* Al<sub>2</sub>O<sub>6</sub>VZn (space group C2/c, monoclinic): r2SCAN+U volume 11 Å³ per atom
* CTa<sub>3</sub> (space group R-3m, rhombohedral): r2SCAN meta-GGA volume 15 Å³ per atom
* AlFe<sub>2</sub>GaRu<sub>4</sub> (space group P4/mmm, tetragonal): r2SCAN meta-GGA volume 13 Å³ per atom
* O<sub>2</sub>Sn<sub>3</sub>Sr<sub>7</sub> (space group Cmmm, orthorhombic): r2SCAN meta-GGA volume 28 Å³ per atom
* C<sub>5</sub>H<sub>6</sub>N<sub>4</sub>OS (space group C2/c, monoclinic): r2SCAN+rVV10 volume 10 Å³ per atom [measured: volume = 10.54 Å³/atom (diffraction)]
* Ba<sub>2</sub>MgNpO<sub>6</sub> (space group Fm-3m, cubic): r2SCAN+U volume 15 Å³ per atom
* Cl<sub>6</sub>MnSr<sub>2</sub> (space group P2<sub>1</sub>/c, monoclinic): r2SCAN+U+rVV10 volume 25 Å³ per atom
* CuGa2S4 (space group P-42m): r2SCAN meta-GGA volume 20 Å³ per atom
* I<sub>6</sub>K<sub>3</sub>LiNa<sub>2</sub> (space group C2/m, monoclinic): r2SCAN+rVV10 volume 36 Å³ per atom
* MoTa<sub>3</sub>V<sub>8</sub> (space group P3m1, trigonal): r2SCAN meta-GGA volume 15 Å³ per atom
* F<sub>6</sub>LiNiZn (space group P4<sub>2</sub>nm, tetragonal): r2SCAN+U volume 10 Å³ per atom
* AlEuSn (space group P6<sub>3</sub>/mmc, hexagonal): r2SCAN meta-GGA volume 27 Å³ per atom